First-principles data

With r2SCAN+rVV10, we obtain for BiAsSe3 in Pnma (temperature: 300) a lattice thermal conductivity along the most conductive direction at 300 K (BTE, r2SCAN) of 2.10 W/mK, an isotope-pure κ_ph at T = 300 K, averaged over directions (BTE, r2SCAN) of 1.05 W/mK, a r2SCAN BTE 4ph share of heat-carrying phonon scattering at T = 300 K of 8.2 % and a phonon MFP at 50% of cumulative κ_L at 300 K from the Boltzmann transport equation with r2SCAN of 12.7 nm.
Calculations on CsSbTe2Se2 in P-1 (temperature: 300) with r2SCAN+rVV10 yield a lattice thermal conductivity along the most conductive direction at 300 K (BTE, r2SCAN) of 0.60 W/mK, an isotope-pure κ_ph at T = 300 K, averaged over directions (BTE, r2SCAN) of 0.47 W/mK, a r2SCAN BTE 4ph share of heat-carrying phonon scattering at T = 300 K of 14.1 %, a phonon MFP at 50% of cumulative κ_L at 300 K from the Boltzmann transport equation with r2SCAN of 7.3 nm, a r2SCAN phonon thermal conductivity in the a direction at 300 K from Boltzmann transport theory of 0.52 W/mK and a lattice thermal cond. κ_latt ∥ b (T = 300 K, r2SCAN, Boltzmann eq.) of 0.41 W/mK.
With DFT (r2SCAN), we obtain for ZnGeAs2 in P-4m2 (temperature: 300) (remark: without scattering by electrons) a lattice thermal conductivity along the most conductive direction at 300 K (BTE, r2SCAN) of 27.66 W/mK, an isotope-pure κ_ph at T = 300 K, averaged over directions (BTE, r2SCAN) of 26.85 W/mK, a r2SCAN phonon thermal conductivity in the a direction at 300 K from Boltzmann transport theory of 27.66 W/mK, a lattice thermal cond. κ_latt ∥ b (T = 300 K, r2SCAN, Boltzmann eq.) of 27.66 W/mK and a lattice thermal conductivity along the c axis at 300 K (BTE, r2SCAN) of 21.92 W/mK. In experiments on ZnGeAs2 (I-42d), the thermal conductivity is 10.5 W/(m K) (298 K) and the thermal conductivity is 11 W/(m K) (300 K).
With r2SCAN+rVV10, we obtain for AuAsTe in C2/c (temperature: 300) a lattice thermal conductivity along the most conductive direction at 300 K (BTE, r2SCAN) of 5.09 W/mK, an isotope-pure κ_ph at T = 300 K, averaged over directions (BTE, r2SCAN) of 3.80 W/mK, a r2SCAN BTE 4ph share of heat-carrying phonon scattering at T = 300 K of 8.4 %, a phonon MFP at 50% of cumulative κ_L at 300 K from the Boltzmann transport equation with r2SCAN of 45.3 nm, a r2SCAN phonon thermal conductivity in the a direction at 300 K from Boltzmann transport theory of 4.60 W/mK and a lattice thermal cond. κ_latt ∥ b (T = 300 K, r2SCAN, Boltzmann eq.) of 1.95 W/mK.
With DFT (r2SCAN), we obtain for mercury zinc telluride (HgZnTe2) in I-42d (temperature: 300) a lattice thermal conductivity along the most conductive direction at 300 K (BTE, r2SCAN) of 1.14 W/mK, an isotope-pure κ_ph at T = 300 K, averaged over directions (BTE, r2SCAN) of 1.07 W/mK, a r2SCAN BTE 4ph share of heat-carrying phonon scattering at T = 300 K of 28.7 %, a phonon MFP at 50% of cumulative κ_L at 300 K from the Boltzmann transport equation with r2SCAN of 49.5 nm, a r2SCAN phonon thermal conductivity in the a direction at 300 K from Boltzmann transport theory of 1.03 W/mK and a lattice thermal cond. κ_latt ∥ b (T = 300 K, r2SCAN, Boltzmann eq.) of 1.03 W/mK.
With DFT (r2SCAN), we obtain for α-Al2O3 a lattice thermal conductivity along the most conductive direction at 300 K (BTE, r2SCAN) of 38.19 W/mK and a r2SCAN-calculated κ_ph/CLTE at T = 300 K of 6.40 MW/m.
With r2SCAN+rVV10, we obtain for potassium tin antimonide (KSnSb) in P63mc a lattice thermal conductivity along the most conductive direction at 300 K (BTE, r2SCAN) of 2.73 W/mK.
Calculations on tin arsenide (SnAs2) in Pbam (temperature: 300) with r2SCAN+rVV10 yield a lattice thermal conductivity along the most conductive direction at 300 K (BTE, r2SCAN) of 16.68 W/mK, an isotope-pure κ_ph at T = 300 K, averaged over directions (BTE, r2SCAN) of 7.07 W/mK, a r2SCAN BTE 4ph share of heat-carrying phonon scattering at T = 300 K of 8.5 %, a phonon MFP at 50% of cumulative κ_L at 300 K from the Boltzmann transport equation with r2SCAN of 49.5 nm, a r2SCAN phonon thermal conductivity in the a direction at 300 K from Boltzmann transport theory of 1.20 W/mK and a lattice thermal cond. κ_latt ∥ b (T = 300 K, r2SCAN, Boltzmann eq.) of 2.56 W/mK.